Experiment gives EuMnO3 (Pnma) a volume of 11.67 Å³/atom (diffraction). At the PBE+D3 level, perovskite EuMnO3 shows a V/N of 11.1 Å^3/atom.
Experiment gives NaV2O4 (C2/c) a volume of 11.58 Å³/atom (293 K, diffraction). According to BLYP, NaV2O4 (#15) has a V/N of 12.4 Å^3/atom.
In experiments on YB2 (P6/mmm), the volume is 12.12 Å³/atom (diffraction). At the r2SCAN+D4 level, AlB2-type YB2 shows a V/N of 12.0 Å^3/atom.
Experiment gives Mn4Nb2O9 (P-3c1) a volume of 11.74 Å³/atom (diffraction). At the BLYP level, Mn4Nb2O9 (#165) shows a V/N of 12.1 Å^3/atom.